Simulation summary

Task: estimate the LDA result for a two-dimensional (2D) nanosheet of Hf₂S₂SeTe (Pm, no. 6) (2L) (remark: doubtful).
Answer: E_vac − E_F 5.2 eV

Q: What does LDA give for a S substitutional on P (site 6 of 6) in GaAl₅P₆ (Pm, no. 6) (1 of 12 replaced) (remark: doubtful)?
A: The total spin magnetic moment of the cell is 0.000 Bohr magnetons and the maximum local spin moment is 0.000 Bohr magnetons.

Task: estimate the GGA-PBE result for a (101̄0)-oriented film of ordered W₀.₅Mo₀.₅Ge (thickness ≈ 8 Å).
Answer: mean density of states in a window of roughly ±0.2 eV centred on E_F 0.714 states/eV per atom

Task: estimate the GGA-PBEsol result for Ga₂Al₃P₂As₃ (Cm, no. 8).
Answer: cell parameter a 13.10 Å, b-axis length 3.951 Å, unit-cell edge length c 9.672 Å and β (conventional cell) 119.5 °

Q: What does TPSS give for a (100)-oriented surface of Cd₂ZnS₂Se (I4̄m2, no. 119) (6.1 Å slab)?
A: The calculated E_g is 1.8 eV.

Task: estimate the r²SCAN+rVV10 result for a (001)-oriented surface of Ti₃CN₂ (I4/mmm, no. 139) (12.7 Å slab).
Answer: calculated E_g 0.0 eV

When bulk HfN (Fm-3m) is measured, the band gap is 0 eV (a metal, no gap).
Q: What does GGA-PBEsol give for a (001)-oriented surface of delta-hafnium nitride (11.2 Å slab)?
A: The calculated E_g is 0.0 eV.

Q: What does GGA-PBE give for a (010)-oriented surface of CoNiB (Ima2, no. 46) (9.9 Å slab)?
A: The calculated E_g is 0.0 eV.

Q: What does MACE-MPA-0 (machine-learned potential) give for the (100) surface of RhNiAs (P4/nmm) (5.3 Å film)?
A: The surface energy σ is 1.4 J/m^2.

Task: estimate the PBE+D3(BJ) result for a two-dimensional (2D) nanosheet of BiSbSeTe₂ (R3m, no. 160) (3L).
Answer: calculated E_g 0.3 eV

When LiTaO3 (R3c) is measured, the band gap is 4.5 eV (UV absorption edge).
Task: estimate the LDA result for ferroelectric lithium tantalate.
Answer: calculated E_g 3.6 eV

Task: estimate the HSE06@PBE result for a neutral Al-on-Ga antisite defect in AlIn₂GaO₆ (P6̄m2, no. 187) (periodic cell with 40 atoms).
Answer: calculated max. energy gap near E_F 3.281 eV and calculated energy gap between occupied and unoccupied states 3.281 eV

Q: What does revPBE give for KMnS₂ (C2/c, no. 15)?
A: The maximum local spin moment is 1.792 Bohr magnetons.

Experimentally, TiO2 (rutile, P42/mnm) has a mean surface energy of 2.2 J/m² (anhydrous surface).
Task: estimate the LDA result for a (100)-oriented surface of titanium dioxide(B) (5.9 Å slab) (remark: doubtful: it includes the strain energy of another functional's geometry).
Answer: surface energy σ 0.7 J/m^2

Q: What does LDA give for a (0001) film of FeCo2 (about 12 Å thick ({111} on the underlying cubic axes))?
A: The mean density of states in a window of roughly ±0.2 eV centred on E_F is 1.384 states/eV per atom, the spin polarization around the Fermi energy is -58.27 % and the maximum local spin moment is 2.346 Bohr magnetons.

Q: What does GGA-PBE give for a two-dimensional (2D) nanosheet of MoReS₃Se (Pm, no. 6) (1 layer thick) (remark: doubtful)?
A: The E_vac − E_F is 4.6 eV.

Q: What does LDA give for a Si substitutional on As in InAlAsSb (R3m, no. 160) (25% Si doping)?
A: The mean density of states in a window of roughly ±0.4 eV centred on E_F is 0.454 states/eV per atom.

Q: What does PET-MAD-S 1.6 (machine-learned potential) give for MgSc₇ (P6̄m2, no. 187)?
A: The enthalpy of formation is 0.0 eV atom⁻¹.

Task: estimate the r²SCAN result for the (010) surface of LaAu (Cmcm) (5.7 Å film) (remark: doubtful: it includes the strain energy of another functional's geometry).
Answer: surface energy σ 0.8 J/m^2

Task: estimate the optB86b-vdW result for a (010)-oriented surface of pyrite-type palladium diselenide (12.5 Å slab).
Answer: mean density of states in a window of roughly ±0.2 eV centred on E_F 0.461 states/eV per atom

Task: estimate the vdW-DF-C09 result for Ti₂CN (R3̄m, no. 166).
Answer: mean density of states in a window of roughly ±0.4 eV centred on E_F 0.301 states/eV per atom

Q: What does HSE give for a two-dimensional (2D) nanosheet of Sb₂S₃ (antimony trisulfide) (Pnma, no. 62) (1 layer thick)?
A: The EA is 4.0 eV.

Q: What does LDA give for a sheet of PtTe (R-3m) (3 layers)?
A: The mean density of states in a window of roughly ±0.2 eV centred on E_F is 0.486 states/eV per atom.

Q: What does PBE+D3 give for MgZn₅O₆ (P31m, no. 157)?
A: The directionally averaged hole effective mass (harmonic mean) is 0.590 m0.

Q: What does r²SCAN give for a Cd substitutional on Mg in Mg₂Ag (I4/mmm, no. 139) (1 of 18 replaced) (remark: doubtful)?
A: The mean density of states in a window of roughly ±0.4 eV centred on E_F is 0.198 states/eV per atom.

Task: estimate the r²SCAN result for a sheet of Ga2TeSe.
Answer: highest Γ-point phonon frequency of the simulation cell 293.1 1/cm

Q: What does PET-OMAD-S (machine-learned potential) give for the (110) surface of TaMo4 (I4/m) (9.9 Å film)?
A: The surface energy σ is 3.3 J/m^2.

Task: estimate the r²SCAN+D3(BJ) result for a (100)-oriented surface of alpha-cadmium sulfate (Pmn2₁, no. 31) (13.2 Å slab) (remark: doubtful: it includes the strain energy of another functional's geometry).
Answer: surface energy σ 0.6 J/m^2

Q: What does PBE+D3(BJ) give for a neutral S-on-W antisite defect in WVS₄ (Amm2, no. 38) (biaxial ε_∥ = -3% on (101̄0), 24 atoms/cell)?
A: The mean radial shift ⟨Δr⟩ of the defect's first neighbours (negative if inward) is 0.020 Å and the maximum atomic displacement in the host lattice is 0.074 Å.

Task: estimate the PET-OMat-S (machine-learned potential) result for Cl substituting for Se (site 1 of 2) in Cd3Hg3Se2Te4 (P1) (1 in 4).
Answer: substitutional energy -0.5 eV

Task: estimate the LDA result for a (101̄0)-oriented film of Al₅GaN₆ (~9 Å thick ({11-20} of the parent hexagonal lattice), outermost Al replaced by In).
Answer: ionization potential 5.5 eV

Q: What does GGA-PBE give for a Sb substitutional on Zn in smithsonite (zinc carbonate) (R3̄c, no. 167) (1 of 6 replaced)?
A: The total spin magnetic moment of the cell is 1 Bohr magnetons and the maximum local spin moment is 0.378 Bohr magnetons.